Within r2SCAN+rVV10, β-NaFeO2-type MgSnN2 is found to have a computed band gap of 1.57 eV. Measurements on MgSnN2 (alloy, Fm-3m) find a band gap of 2.3 eV.

Zr4C3N (R-3m, #166) was studied in r2SCAN, where its net magnetic moment equals 0.00 μB/atom.

KPdSn2 (Cmcm, #63) was studied in r2SCAN, where its bulk modulus equals 31 GPa.

Within PBEsol, CeB4(201) (P4/mbm, #127) is found to have a work function of 3.43 eV.

Within r2SCAN, Ba2SrSc2O6(001) (I4/mmm, #139) is found to have an ionization energy of 3.83 eV.

orthorhombic BaSi2 (Pnma, #62) was studied in r2SCAN+rVV10, where its computed band gap equals 0.96 eV. As measured, BaSi2 (Pnma) has a band gap of 1.3 eV (orthorhombic BaSi2 type, 300 K, indirect).

Within r2SCAN, a neutral O vacancy in SrNb8O14 (Pbam) is found to have a change of the net moment by a vacancy of 0.00 μB.

Lu16Bi15AuO48 (P1, #1) was studied in r2SCAN, where its largest atomic moment equals 0.70 μB and its magnetisation equals 0.02 T.

Within r2SCAN, MoGa26As27 (F-43m, #216) is found to have a volume of 22.8 Å³/atom.

YIr2P (I4_1/amd, #141) was studied in r2SCAN, where its computed band gap equals 0.00 eV.

Pb2GeS4 (P2_1/c, #14) was studied in an optimally tuned hybrid (PBE-based), where its tuned share of exact exchange at short range equals 25.0 % and its spread of the Wannier function that it's tuned on equals 2.87 Å².

Pb16Tm7ScSb8O48 (C2, #5) was studied in r2SCANh, where its formation energy equals -2.08 eV/atom.

Interstitial Ne in MgCu5 (R32) was studied in r2SCAN, where its volume that one added Ne atom takes up equals 28.5 Å³ and its change of the cell's net moment with one Ne atom added equals 0.00 μB.

Ba2CoO4 (P21/c) was studied in r2SCAN, where its net magnetic moment equals 0.00 μB/atom.

ordered Mg0.5Hg0.5Se(100) (I-42d, #122) was studied in r2SCAN, where its surface energy equals 0.38 J/m2.

CrTiSbO6 (P4_2nm, #102) was studied in HSE06, where its computed least direct gap equals 3.42 eV, its density equals 5.53 g/cm³ and its energy above competing phases equals 12 meV/atom.

Ti2Se(100) (Pnma, #62) was studied in r2SCAN, where its work function equals 3.95 eV.

The (001) surface of LiAlMo2O8 (P-1) (against: CdTe) was studied in r2SCAN+rVV10 (remark: about 1.6 eV more on a face of like energy), where its semilocal ionisation energy equals 7.77 eV and its semilocal electron affinity equals 3.84 eV.

BaCaGa4O8 (Imm2, #44) was studied in HSE06, where its computed band gap equals 4.93 eV.

The (041) surface of TbSnGe (Cmcm) was studied in r2SCAN, where its surface energy equals 0.81 J/m2.

Mg3NiO4 (R-3m, #166) was studied in r2SCAN+U (remark: the magnetic order is undecided), where its net magnetic moment equals 0.25 μB/atom.

α-B2O3 was studied in r2SCAN+rVV10, where its shear modulus equals 58 GPa and its Young's modulus equals 131 GPa. In experiments on B2O3 (amorphous), the shear modulus is 7 GPa and the Young's modulus is 17 GPa.

hexagonal perovskite Ba5Nb4O15 was studied in r2SCAN, where its density equals 6.23 g/cm³ and its cohesive energy equals 6.46 eV/atom.

Within r2SCAN+D4, TaWTe4 (Pmn2_1, #31) is found to have a density of 9.21 g/cm³, an energy above competing phases of 11 meV/atom and a states at Fermi level of 0.38 per eV per atom.